First-principles data

At the DFT (PBEsol) level, monoclinic H$_{2}$CdO$_{2}$ (+1% biaxial strain in the (001) plane) shows a volume per atom of 9.9 Å^3/atom. In experiments on unstrained H2CdO2 (Cm), the volume is 9.85 Å³/atom (diffraction). According to CHGNet 0.3.0 (machine-learned potential), Ba2Bi2O2S3 [C2/m] (-1.5% biaxial strain in the (100) plane) has a volume per atom of 25.0 Å^3/atom. According to AM05, Ba2STe [R-3m] has a volume per atom of 37.3 Å^3/atom. At the HISS level, Ge1 Na1 Sb1 [#186] shows a volume per atom of 27.9 Å^3/atom.